- Rb2NiI4 (No. 123): r²SCAN+rVV10 mass density 4.03 g/cm3, signed distance to the hull of all other phases (positive above) 135 meV atom⁻¹, cohesive energy (E_coh) 2.76 eV atom⁻¹
- HgAu2SnSe4 (I-4): r²SCAN+rVV10 bulk modulus B_0 25 GPa
- hexagonal Lu(OH)3: r²SCAN+D4 mass density 6.61 g/cm3, signed distance to the hull of all other phases (positive above) 5 meV atom⁻¹
- Ti4TaP5 (No. 166): r2SCAN ΔE_f -1.19 eV atom⁻¹
- Pd4Pt3Cu4 (No. 12): r2SCAN volume 13.9 Å3/atom
- PdBrF (P3m1): HSE06 with spin-orbit coupling difference between the direct and fundamental band gaps (HSE06+SOC) 0.24 eV, HSE06 band gap reduction due to spin-orbit coupling 0.04 eV
- Li2FeGaO4 (P2/m): r²SCAN+U bulk modulus B_0 136 GPa
- KNaCoO3 (No. 63): r²SCAN+U net magnetization 0.00 μ_B/atom
- BaMgSi2O6 (I4/mmm), no spin: r²SCAN+rVV10 ΔE_f -3.11 eV atom⁻¹
- Li2AgVO4 (I-42m): r²SCAN+rVV10 mass density 4.25 g/cm3, signed distance to the hull of all other phases (positive above) 27 meV atom⁻¹, cohesive energy (E_coh) 4.96 eV atom⁻¹
- Ra2LaTaO6 (No. 87): HSE06 calculated energy gap 4.99 eV
- LuAcWO6 (No. 182): r2SCAN ΔE_f -3.22 eV atom⁻¹
- S2F2 (No. 5): r²SCAN+D4 ΔE_f -0.96 eV atom⁻¹
- SnSe2 (No. 166): r²SCAN+rVV10 net magnetization 0.00 μ_B/atom
- C-type Er2Si2O7: PBE volume 13.1 Å3/atom [measured: Er2Si2O7 (P21/c): volume 12.69 Å³/atom (diffraction)]
- V3O4 (I41/amd): r²SCAN+U ΔE_f -2.41 eV atom⁻¹